Experimentally, InSb (F-43m) has a volume of 34.12 Å³/atom (diffraction). InSb (I4$_1$/amd) was studied in DFT (r2SCAN), where its mean atomic volume equals 27.2 Å³ per atom.